With rigid-ion Morse (force field), we obtain for rutile GeO2 (space group P42/mnm) a modulus of rigidity (Hill average) of 164.2 GPa, a Young's modulus (Voigt–Reuss–Hill average) of 412.5 GPa, a C11 of 435.2 GPa, a C12 of 184.0 GPa, a C13 of 184.4 GPa and a C33 of 576.9 GPa. When it is measured, the shear modulus is 150.8 GPa (rutile structure, 298 K, isotropic average), the Young's modulus is 378 GPa (tetragonal, isotropic average), the C11 is 337.2 GPa (rutile structure, 298 K), the C12 is 188.2 GPa (single crystal, ultrasonics), the C13 is 187.4 GPa (rutile structure, 298 K) and the C33 is 599.4 GPa (rutile structure, 298 K). Calculations on MoWS2Te2 (space group P-6m2) with PET-OMAD-S+D3(BJ) (machine-learned potential) yield a modulus of rigidity (Hill average) of 48.97 GPa, a Young's modulus (Voigt–Reuss–Hill average) of 121.4 GPa, a C11 of 193.5 GPa, a C12 of 49.99 GPa, a C13 of 32.10 GPa and a C33 of 111.9 GPa. Calculations on AlV3C2 (space group P63/mmc) with MACE-MPA-0 (machine-learned potential) yield a modulus of rigidity (Hill average) of 131.6 GPa, a Young's modulus (Voigt–Reuss–Hill average) of 331.9 GPa, a C11 of 389.1 GPa, a C12 of 140.3 GPa, a C13 of 158.2 GPa and a C33 of 392.9 GPa. With Stillinger-Weber (force field), we obtain for ZnCdTe2 (space group P-4m2) a modulus of rigidity (Hill average) of 19.91 GPa, a Young's modulus (Voigt–Reuss–Hill average) of 52.42 GPa, a C11 of 81.92 GPa, a C12 of 28.25 GPa, a C13 of 35.47 GPa and a C33 of 66.71 GPa. Calculations on HfGeN2 (space group P4/mmm) with MACE-MPA-0 (machine-learned potential) yield a modulus of rigidity (Hill average) of 51.60 GPa, a Young's modulus (Voigt–Reuss–Hill average) of 140.1 GPa, a C11 of 326.9 GPa, a C12 of 91.54 GPa, a C13 of 96.43 GPa and a C33 of 255.8 GPa. Calculations on sulvanite copper niobium sulfide with DFT-LDA yield a modulus of rigidity (Hill average) of 30.51 GPa, a Young's modulus (Voigt–Reuss–Hill average) of 76.37 GPa, a C11 of 117.8 GPa, a C12 of 17.92 GPa and a C44 of 21.69 GPa. Calculations on Cr3FeS8 (space group R-3) with MACE-MPA-0 (machine-learned potential) yield a modulus of rigidity (Hill average) of 71.61 GPa, a Young's modulus (Voigt–Reuss–Hill average) of 169.8 GPa, a C11 of 176.9 GPa, a C12 of 29.35 GPa, a C13 of 54.04 GPa and a C33 of 183.4 GPa. With PET-OMat-S (machine-learned potential), we obtain for ZnGeTe2 (space group P4/mmm) a modulus of rigidity (Hill average) of 26.54 GPa, a Young's modulus (Voigt–Reuss–Hill average) of 66.66 GPa, a C11 of 75.51 GPa, a C12 of 33.38 GPa, a C13 of 25.06 GPa and a C33 of 92.10 GPa. Calculations on Ga2YLaO6 (space group P4/mmm) with SevenNet-0 (machine-learned potential) yield a modulus of rigidity (Hill average) of 78.30 GPa, a Young's modulus (Voigt–Reuss–Hill average) of 205.1 GPa, a C11 of 286.6 GPa, a C12 of 129.9 GPa, a C13 of 122.6 GPa and a C33 of 294.8 GPa. Calculations on Fe6CoPt (space group R-3m) with PET-OMat-S (machine-learned potential) yield a modulus of rigidity (Hill average) of 79.51 GPa, a Young's modulus (Voigt–Reuss–Hill average) of 205.9 GPa, a C11 of 290.6 GPa, a C12 of 114.3 GPa, a C13 of 95.46 GPa and a C33 of 313.5 GPa. With PET-MAD-S 1.6 (machine-learned potential), we obtain for zirconium silicon telluride (space group P4/nmm) (on the lattice of ZrSiSe) a modulus of rigidity (Hill average) of 81.66 GPa, a Young's modulus (Voigt–Reuss–Hill average) of 206.9 GPa, a C11 of 254.3 GPa, a C12 of 126.9 GPa, a C13 of 117.5 GPa and a C33 of 153.8 GPa. Calculations on Hf3ZrTiN5 (space group Imm2) with SevenNet-l3i5 (machine-learned potential) yield a modulus of rigidity (Hill average) of 121.8 GPa, a Young's modulus (Voigt–Reuss–Hill average) of 315.6 GPa, a νH of 0.295, a polycrystalline longitudinal sound velocity of 6.234 km s⁻¹, a polycrystalline shear wave velocity of 3.361 km s⁻¹ and a ΘD (elastic) of 495.4 K.